Computed values

| crystal | space group | system | measured | theory | remark | result |
|---|---|---|---|---|---|---|
| Ru3Co3Ni2Al4 | P2/m | (100) surface, 6.1 Å film | - | DFT-r2SCAN | doubtful | surface energy 2.15 J/m2 |
| NbAgSe₃ | Cmcm | (100) surface, 6.9 Å film | - | HISS | - | theoretical smallest direct gap 1.145 eV |
| VTiO₄ | C2/m | - | - | DFT-PBEsol | - | lowest optical phonon at the zone centre (negative if imaginary) 133.8 cm⁻¹ |
| Mo₂TaSe₃S₃ | Cm | - | - | rev-vdW-DF2 | - | formation energy -0.90 eV/atom |
| FeCo6Ga5 | Cmmm | (010) surface, 18.1 Å film | - | DFT-HSE06 | doubtful: the cells may be in different spin or electronic states, so their differences needn't come from the stated change | density of states within about 0.2 eV of the Fermi level 0.252 states/eV per atom; spin polarisation near the Fermi level -5.59 %; largest spin moment on one atom 3.270 μB |
| ordered Ge₀.₁₂₅Si₀.₈₇₅ | R3m | In-on-Si substitution (site 12 of 14), 1 in 42 | - | DFT (LDA) | - | theoretical gap between filled and empty levels 0.000 eV |
| RuSeTe | P2₁3 | neutral Se on the Ru site, 24-atom cell, from the pure elements | - | DFT-r2SCAN | - | formation energy 3.89 eV |
| NbMoCo8Al2 | P3m1 | neutral Al vacancy (next to 3 Al, 12 Co and 1 Nb), 36-atom cell | - | DFT-r2SCAN | - | density of states within about 0.4 eV of the Fermi level 0.928 states/eV per atom; spin polarisation near the Fermi level -40.32 %; largest spin moment on one atom 1.840 μB |
| SnNi₆TeSe | I4mm | (100) surface, 3.7 Å film | - | DFT-HSE06 | - | work function 4.52 eV |
| SrTeO4 | C2/c | - | - | SevenNet-0 (machine-learned potential) | - | bulk modulus 65 GPa |
| IrRuMo₃W₃ | R3 | Cu-on-Ir substitution, 1 in 4 | - | DFT-PBEsol | - | substitution energy 1.17 eV |
| Sc3ZnO | P63/m | - | - | DFT (LDA) | - | density of states within about 0.4 eV of the Fermi level 0.855 states/eV per atom |
| Sc₂PBi | P6₃/mmc | (112̄0) surface, 9.4 Å film | - | PET-OMat-S (machine-learned potential) | - | surface energy 1.04 J/m2 |
| GaY₃O | Pm3̄m | neutral Ga on the Y site, 40-atom cell | - | DFT-HSE06 | - | density of states within about 0.4 eV of the Fermi level 0.493 states/eV per atom |
| Al₉Co₂Sr | P6/mmm | Au-on-Co substitution, 1 in 4 | - | DFT-r2SCAN | - | density of states within about 0.4 eV of the Fermi level 0.250 states/eV per atom |
| Sn | Cmcm | - | Sn (I41/amd): transverse speed of sound 1.67 km/s (polycrystal, 295 K); Sn (white, I41/amd): Debye temperature 189 K | DFT-PBEsol | - | transverse speed of sound in a polycrystal 1.843 km/s; elastic Debye temperature 182.6 K |
| Ga₂RuCa | R3̄m | - | - | DFT (LDA) | - | density of states within about 0.4 eV of the Fermi level 0.491 states/eV per atom |
| GaAlN2 | Cm | - | - | DFT-r2SCAN | - | lattice constant a 11.55 Å; lattice constant b 3.147 Å; lattice constant c 5.445 Å; density 4.746 g/cm³; mean distance to the nearest neighbour 1.902 Å; β of the conventional cell 118.1 ° |
| Al₄Cu₂NiRu | Amm2 | neutral Ru vacancy defect, 32-atom cell | - | DFT-HSE06 | - | density of states within about 0.4 eV of the Fermi level 0.227 states/eV per atom |
| Al₃Pd₅ | Pbam | Li-on-Al substitution (8-fold site), 1 in 12 | - | DFT-HSE06 | - | density of states within about 0.4 eV of the Fermi level 0.231 states/eV per atom |
| Pt₂Pd₃Fe₄ | Imm2 | - | - | DFT-PBEsol | - | magnetic moment 1.45 μB/atom |
| AgAlO2 | P63/mmc | V substituting for Ag, 1 in 8 | - | DFT-r2SCAN | doubtful | largest spin moment on one atom 2.349 μB |
| Zn₈Pd₄Y | C2/m | neutral Zn vacancy defect (12-fold site), 26-atom cell | - | HSE03 | - | density of states within about 0.4 eV of the Fermi level 0.397 states/eV per atom |
| GaInLaCa | F4̄3m | (110) surface, 10.7 Å film | - | DFT-r2SCAN | doubtful | density of states within about 0.2 eV of the Fermi level 0.640 states/eV per atom |
| CV2 | Pbcn | (001) surface, 5.0 Å film | - | DFT-r2SCAN | - | work function 3.57 eV |
| Mn₂CaI₆ | C2/m | - | - | DFT (LDA) | - | net spin moment of the cell 30 μB; largest spin moment on one atom 4.455 μB |
| Al₄Ga₄NP₇ | P1 | Pb-on-Ga substitution (site 3 of 4), 1 in 8 | - | PBEsol+D3(BJ) | doubtful: the moment doesn't fit the electron count, so bands are partly filled on this k-mesh | net spin moment of the cell 0.555 μB; largest spin moment on one atom 0.091 μB |
| AlScRb₂F₄Cl₄ | I4/mmm | - | - | DFT-PBEsol | - | longitudinal speed of sound in a polycrystal 5.334 km/s; transverse speed of sound in a polycrystal 3.037 km/s; elastic Debye temperature 365.5 K |
| BiCuCa | P4/nmm | - | - | DFT-PBEsol | - | lattice constant a 4.526 Å; lattice constant c 6.917 Å; density 7.326 g/cm³; mean distance to the nearest neighbour 2.866 Å; shortest distance between two atoms 2.781 Å |
| ordered Cu₂Sn₀.₅Si₀.₅Te₃ | Cm | - | - | MACE-MPA-0 (machine-learned potential) | - | transverse speed of sound in a polycrystal 1.797 km/s; elastic Debye temperature 197.1 K |
| La₆GeP₂Te₃ | P1̄ | - | - | r²SCAN+SOC | - | density of states within about 0.4 eV of the Fermi level 0.370 states/eV per atom |
| Ag2PbBr4 | C2/m | - | - | DFT-PBEsol | - | formation energy -0.64 eV/atom |